Computed values

When Lu2Al3P3S3 (Pmm2) is calculated with N12, the electron effective mass is 0.42 m_e.
We ran DFT-HSE06 on IrMoNi3Rh3 (P-4m2) and found that its computed band gap is 0.0 eV.
We ran GFN1-xTB (tight binding) on Se4W3 (R-3) and found that its shear modulus (Hill average) is 15.68 GPa, its Young's modulus (Hill average) is 40.90 GPa, its elastic constant C11 is 57.34 GPa, its elastic constant C12 is 24.22 GPa, its elastic constant C13 is 21.08 GPa and its elastic constant C33 is 65.25 GPa.
When Cl2ILi (P63/mmc) (under an applied pressure of 0.5 GPa) is calculated with PET-OMAD-S (machine-learned potential), the volume is 25 Å³/atom.
We ran DFT-r2SCAN on O5Ti4 (I4/m) ((100) plane strained biaxially by +1%) and found that its volume is 10 Å³/atom.
When Cr2NbO8Ti (C222) (under an applied pressure of 4.5 GPa) is calculated with DFT-PBEsol, the density of states within about 0.4 eV of the Fermi level is 0.302 states/eV per atom, the spin polarisation near the Fermi level is 97.83 % and the largest spin moment on one atom is 2.337 μB.
When O6TeW (P6/mmm) is calculated with DFT-r2SCAN, the electron effective mass is 0.26 m_e.
When AgHg2GaTe4 (I-42m) (-2.25% biaxial strain in the (001) plane) is calculated with DFT-r2SCAN, the strain normal to the (001) plane is 2.986 %.
We ran rigid-ion Morse (force field) on tetragonal CaTiO3 (I4/mcm) (+0.8% uniaxial strain along [100]) and found that its energy relative to the unstrained cell is 0.539 meV/atom and its uniaxial stress, positive in tension is 1.913 GPa.
When AuNiSi2Zr (I-4m2) is calculated with DFT-PBEsol (remark: without LO-TO splitting), the highest zone-center phonon is 536 cm-1.
We ran MACE-MPA-0 (machine-learned potential) on Co3Cu3Sn2 (Pmmm) ([010] axis strained uniaxially by +2%) and found that its energy relative to the unstrained cell is 1.178 meV/atom and its uniaxial stress, positive in tension is 1.372 GPa.
When AlHf5Rh4 (P4/mmm) (under an applied pressure of 1.5 GPa) is calculated with BEEF-vdW, the density of states within about 0.2 eV of the Fermi level is 0.803 states/eV per atom.
We ran rSCAN on anatase-type stannic oxide and found that its volume is 14 Å³/atom. When SnO2 (P42/mnm) is measured, the volume is 11.92 Å³/atom (diffraction).
We ran DFT-PBEsol on CoPd2Zn (P4mm) (+1.5% biaxial strain in the (001) plane, other dimensions held) and found that its orbital moment of the most magnetic element is 0.093 μB, its energy relative to the unstrained cell is 6.410 meV/atom and its mean in-plane stress, positive in tension is 5.230 GPa.
When niobium disulphide (NbS2) (R-3m) is calculated with r2SCAN+D3(BJ), the density of states within about 0.2 eV of the Fermi level is 0.616 states/eV per atom and the mean Fermi velocity is 4.373 10⁵ m/s.
We ran PET-OMat-S (machine-learned potential) on Co2AuCuSn4 (P-3m1) and found that its lowest optical phonon at the zone centre (negative if imaginary) is 62.15 cm⁻¹.
We ran DFT-PBEsol on BaSr3Zr4O12 (P-42m) (-0.5% biaxial strain in the (001) plane) and found that its energy relative to the unstrained cell is 0.678 meV/atom and its mean in-plane stress, positive in tension is -1.462 GPa.
We ran DFT (LDA) on HfMo2N2 (Immm) and found that its density of states within about 0.2 eV of the Fermi level is 0.459 states/eV per atom.
We ran PET-MAD-S 1.6 (machine-learned potential) on Pb2SiTeSe3 (P21/m) and found that its volume is 30 Å³/atom.
We ran PET-MAD-S 1.6 (machine-learned potential) on Zr2TiMoN4 (P2/m) and found that its formation energy is -1.5 eV/atom.
When Au2LaPt (C2/c) ([100] axis strained uniaxially by +0.8%) is calculated with DFT-r2SCAN, the density of states within about 0.2 eV of the Fermi level is 0.366 states/eV per atom, the energy relative to the unstrained cell is 0.264 meV/atom and the uniaxial stress, positive in tension is 0.530 GPa.
When Al6Co5Ir (Cmmm) is calculated with DFT-HSE06, the computed band gap is 0.0 eV.
We ran HSE12 on Co6Ge4Ir (P3m1) (remark: doubtful: the cell isn't fully relaxed) and found that its computed band gap is 0.0 eV.
We ran DFT-r2SCAN on O6Sc2SrZr (P4/mmm) and found that its formation energy is -3.2 eV/atom.